Computed values

With hybrid DFT (HSE06), we obtain for BaCaMnO4 (space group I4mm) (ε_[001] = +0.5%, uniaxial) a calculated band gap of 2.15 eV.
Calculations on C8H7NO2 (space group P21) (under an applied pressure of 1 GPa) with r²SCAN+D3(BJ) yield a volume of 8.6 Å³ per atom. Measurements on C8H7NO2 (P21) at ambient pressure find a volume of 9.86 Å³/atom (110 K, diffraction).
Calculations on GeH3Cl (space group Cmc21) with rVV10 yield a formation energy of -0.22 eV per atom.
With hybrid DFT (HSE06), we obtain for Pd5Mg (space group P-62m) a volume of 15.2 Å³ per atom.
With DFT-PBEsol, we obtain for Ta6Al7 (space group R-3m) (-1% uniaxial strain along [11-20]) a volume of 15.8 Å³ per atom.
Calculations on Hf2TaFe4Ge4 (space group Immm) with MACE-MPA-0 (machine-learned potential) yield a volume of 14.7 Å³ per atom.
Calculations on MoRu5Si4 (space group P4/mmm) with rev-vdW-DF2 yield a calculated band gap of 0.00 eV.
With r²SCAN+D3(BJ), we obtain for GeBr4 (space group C2/c) (under an applied pressure of 8 GPa) an electron effective mass of 0.99 electron masses.
Calculations on UGa3 (space group Pm-3m) with MACE-MPA-0 (machine-learned potential) yield a formation energy of -0.24 eV per atom. Measurements on it find a formation enthalpy of -153 kJ/mol (298.15 K, liquid gallium solution calorimetry).
With DFT (r2SCAN), we obtain for CaH2Te2 (space group P-3m1) an electron effective mass of 0.52 electron masses.
Calculations on Nb2Fe3Al (space group P4/mmm) with WC yield a volume of 13.2 Å³ per atom.
Calculations on Ba2CN2Cl2 (space group C2/m) with DFT (r2SCAN) (remark: doubtful) yield a hole mass (harmonic mean over directions) of 5.896 m_e.
Calculations on FeCoSi (space group Pnma) (under an applied pressure of 5 GPa) with DFT-PBEsol (remark: doubtful: the cells may be in different spin or electronic states, so their differences needn't come from the stated change) yield a change in volume of -3.243 %.
With PET-OMat-S (machine-learned potential), we obtain for Cr4NiGaC2 (space group P-6m2) (ε_[11-20] = -0.75%, uniaxial) an energy relative to the unstrained cell of 0.514 meV/atom and a uniaxial stress, positive in tension of -2.095 GPa.
With PBE0, we obtain for Ba2ScTaO6 (space group P4/mmm) (-1% uniaxial strain along [001]) a calculated smallest direct gap of 3.231 eV. When unstrained Ba2ScTaO6 (Fm-3m) is measured, the band gap is 4.66 eV (powder, diffuse reflectance).
Calculations on VPtS4 (space group P-3m1) with SCAN (remark: doubtful: it includes the strain energy of another functional's geometry) yield a formation energy of -0.74 eV per atom.